According to HSE06@PBE, ZnHgSSe (space group R3m, No. 160) ((0001)-plane biaxial strain: +1%) has a computed direct gap E_g,dir of 1.190 eV.
According to r²SCAN, LiMn3Co2O8 (space group Cm) has a largest on-site spin moment of 3.720 Bohr magnetons.
According to GGA-PBEsol, SrAl2TiO6 (space group R32) has a hole effective mass m_h* harmonically averaged over directions of 1.323 m₀.
At the PBE0@PBE level, In2GaAlO6 (space group Cm, No. 8) shows a computed E_gap of 3.7 eV.
According to PBE+D3(BJ), Ga4NPAs2 (space group Aem2, No. 39) (remark: doubtful: it includes the strain energy of another functional's geometry) has a configurational energy (I-4 ordering taken as zero) of 0.149 meV atom⁻¹.
At the GGA-PBE level, TmVO4 (space group I41/amd, No. 141) (ε_[110] = -2%, uniaxial) shows an avg. transverse strain ε_T of 0.777 %.
According to GGA-PBEsol, TiWN (space group P4/nmm, No. 129) has an E_form of -0.4 eV atom⁻¹.
According to BLYP, ZrAgTeSe (space group R3m, No. 160) (under an applied pressure of 8 GPa) has a density of states N(E) averaged over approximately E_F ± 0.2 eV of 0.567 states/eV per atom and a Fermi-surface average of v_F of 4.284 10⁵ m/s.
At the optB88-vdW level, Ta3NbC4 (space group I4/mmm) (remark: doubtful: it includes the strain energy of another functional's geometry) shows an E_form of -0.7 eV atom⁻¹.
At the PBE+D3(BJ) level, ZrF (space group R-3m, No. 166) shows a computed E_gap of 0.0 eV.
At the GGA-PBE level, γ-CuCl (ε_[110] = +3%, uniaxial) shows a mass density of 4.092 g cm⁻³, an average nearest-neighbour interatomic distance of 2.350 angstrom, a minimum first-shell coordination distance d_min of Cl of 2.350 angstrom and a maximum first-shell bond length around chlorine of 2.362 angstrom. In experiments on unstrained CuCl (sphalerite, F-43m), the density is 4.139 g/cm³ (298 K, X-ray density).
At the PBE+rVV10L level, InNaO (space group P4/mmm, No. 123) ((001)-plane biaxial strain: +2.4%) shows a density of states N(E) averaged over approximately E_F ± 0.2 eV of 0.224 states/eV per atom, a Fermi-surface average of v_F of 5.305 10⁵ m/s, a strain energy E_s of 4.663 meV atom⁻¹ and an average of the two in-plane principal stresses (tension taken as positive) of 1.810 GPa.
At the PBE+D3(BJ) level, ScCl3 (space group R-3) shows a lowest zone-center optical phonon frequency (negative if imaginary) of 80.78 cm^-1.
At the GGA-PBE level, Pr2Cr21C6 (space group Fm-3m, No. 225) shows a cell volume per atom of 11 A^3/atom.
According to HSE06@PBE, ZnCl2 (space group P42/mnm, No. 136) has a computed direct gap E_g,dir of 4.345 eV.
At the LAK level, WMo2 (space group Fmmm, No. 69) shows a density of states N(E) averaged over approximately E_F ± 0.2 eV of 0.478 states/eV per atom and a Fermi-surface average of v_F of 7.660 10⁵ m/s.
At the rev-vdW-DF2 level, Sn3Ge2C (space group P3m1) shows a unit cell dimension a of 3.537 angstrom, a c lattice constant of 12.96 angstrom, a mass density of 6.069 g cm⁻³, an average nearest-neighbour interatomic distance of 2.376 angstrom, a minimum first-shell coordination distance d_min of Ge of 1.928 angstrom and a maximum first-shell bond length around germanium of 2.779 angstrom.
According to MACE-MPA-0 (machine-learned potential), Li2TaNbO6 (space group C2, No. 5) has a lowest zone-center optical phonon frequency (negative if imaginary) of 41.07 cm^-1.
At the mBJ level, LuAlTa2O8 (space group P2) shows a hole effective mass m_h* harmonically averaged over directions of 2.342 m₀.
According to PET-OMAD-S (machine-learned potential), CoNiSi4 (space group P4/mmm) (-2.4% uniaxial strain along [100], other dimensions held) has a strain energy E_s of 6.816 meV atom⁻¹ and a uniaxial tensile stress (negative in compression) of -7.242 GPa.
According to LDA, GaAlAsSb (space group P3m1) has a cell volume per atom of 26 A^3/atom.
At the LDA level, MoVTe2Se2 (space group P3m1, No. 156) ((0001)-plane biaxial strain: +0.5%) shows a density of states N(E) averaged over approximately E_F ± 0.2 eV of 0.337 states/eV per atom, a spin polarization near E_F of -35.98 %, a largest on-site spin moment of 0.850 Bohr magnetons, a strain energy E_s of 0.599 meV atom⁻¹ and an average of the two in-plane principal stresses (tension taken as positive) of 0.852 GPa.
According to r2SCAN+rVV10, Sr2TiSnO6 (space group I4/m, No. 87) (ε_[100] = +1.6%, uniaxial) has a strain energy E_s of 2.425 meV atom⁻¹ and a uniaxial tensile stress (negative in compression) of 3.890 GPa.
According to MACE-MPA-0 (machine-learned potential), LiInS2 (space group Pna21, No. 33) (sheared by +0.75% between the [100] and [010] axes) has a lowest zone-center optical phonon frequency (negative if imaginary) of 55.43 cm^-1.
According to GFN1-xTB (tight binding), In2GaAlN4 (space group P3m1, No. 156) (P3m1 ordering, 40% unlike pairs) has a cell volume per atom of 15 A^3/atom.
At the PET-OMat-S (machine-learned potential) level, Ba2FeVO6 (space group Pmm2, No. 25) ((100)-plane biaxial strain: -3%) shows a strain energy E_s of 13.88 meV atom⁻¹ and an average of the two in-plane principal stresses (tension taken as positive) of -6.101 GPa.
At the MACE-MPA-0 (machine-learned potential) level, SrPbHf2O6 (space group Pmm2, No. 25) (+3% biaxial strain parallel to (001), zero out-of-plane strain) shows a strain energy E_s of 27.31 meV atom⁻¹ and an average of the two in-plane principal stresses (tension taken as positive) of 9.369 GPa.
According to PET-OMat-S (machine-learned potential), HfZrAs3Se (space group P4mm) (+1% biaxial strain in the (110) plane) has a strain energy E_s of 2.909 meV atom⁻¹ and an average of the two in-plane principal stresses (tension taken as positive) of 2.352 GPa.
According to GGA-PBE, osbornite (TiN) has a B_0 of 276 GPa. In experiments on TiN (Fm-3m), the bulk modulus is 318 GPa (rock-salt).
At the SevenNet-l3i5 (machine-learned potential) level, LaZnSbO (space group P4/nmm, No. 129) shows a B_0 of 58 GPa.
According to GFN1-xTB (tight binding), C (space group Fd-3m, No. 227) has a B_0 of 530 GPa. As measured, C (Fd-3m) has a bulk modulus of 442 GPa (diamond, ultrasonic measurement).
According to r²SCAN, awaruite (Ni3Fe) (under an applied pressure of 5 GPa) has a cell volume per atom of 11 A^3/atom. In the lab, Ni3Fe (Pm-3m) at ambient pressure shows a volume of 11.14 Å³/atom (diffraction).